Calculated properties

| Formula | Space group | System | experiment | Method | Result |
|---|---|---|---|---|---|
| calcium titanate | P4mm, no. 99 | - | CaTiO3 (Pnma): electronic permittivity 5.7 (single crystal, infrared reflectivity fit); CaTiO3 (perovskite, orthorhombic, Pnma): refractive index 2.38 (at 589 nm), size of the birefringence 0.002 (single crystal, at 589 nm) | DFT (PBE) | lowest ω_opt(Γ) (< 0 if imaginary) 139.2 1/cm; average high-frequency dielectric constant 4.807; long-wavelength index of refraction (isotropic average) 2.192; birefringence Δn (n_e − n_o) -0.162 |
| willemite-II silicon nitride | - | biaxial ε_∥ = +1.5%, (111) plane | - | DFT (PBE) | E(ε) − E(0) 7.984 meV atom⁻¹; average in-plane stress (σ_xx + σ_yy)/2 (tensile > 0) 8.532 GPa |